Simulation summary

Q: What does optB86b-vdW give for an ultrathin sheet of GeSb<sub>2</sub>Se<sub>4</sub> in R3m (layer count 1) (remark: doubtful)?
A: The E<sub>vac</sub> − E<sub>CBM</sub> is 4.91 eV.

Q: What does DFT-PBEsol give for the (10-10) surface of PbSi5C6 in P31m (9.6 Å film)?
A: The E<sub>vac</sub> − E<sub>CBM</sub> is 4.49 eV.

Q: What does HSEsol give for Pb<sub>2</sub>SSe(100) in Pmn2<sub>1</sub> (t<sub>film</sub> = 8.6 Å)?
A: The E<sub>vac</sub> − E<sub>CBM</sub> is 3.40 eV.

Task: estimate the rSCAN result for Ga<sub>2</sub>AlAs<sub>3</sub>(100) in Imm2 (t<sub>film</sub> = 8.1 Å).
Answer: E<sub>vac</sub> − E<sub>CBM</sub> 4.05 eV

Q: What does HSE06@PBE give for an ultrathin sheet of α-GeS (4 monolayers)?
A: The E<sub>vac</sub> − E<sub>CBM</sub> is 3.32 eV.
Measurements on GeS (Pnma) find an electron affinity of 4.11 eV (photoemission ionisation energy minus band gap).

Task: estimate the PBEsol+D3(BJ) result for an ultrathin sheet of Sb<sub>2</sub>Te<sub>3</sub> in R-3m (3 monolayers).
Answer: E<sub>vac</sub> − E<sub>CBM</sub> 4.20 eV

Q: What does rev-vdW-DF2 give for the (0001) surface of α-Ga2O3 in R-3c (4.5 Å film)?
A: The E<sub>vac</sub> − E<sub>CBM</sub> is 4.09 eV.
Experimentally, Ga2O3 (C2/m) has an electron affinity of 4 eV.

Q: What does DFT-r2SCAN give for SC16 GaAs(110) (t<sub>film</sub> = 9.7 Å)?
A: The E<sub>vac</sub> − E<sub>CBM</sub> is 4.25 eV.
Experimentally, GaAs (F-43m) has an electron affinity of 4.07 eV (single crystal, (110) face, photoelectric threshold minus gap).